K2Zn2Be2Si3O11 (Imma): theory against experiment

### Volume
| source | value | notes |
|---|---|---|
| r²SCAN | 12.17 Å³/atom | calculated |
| measured | 12.18 Å³/atom | diffraction |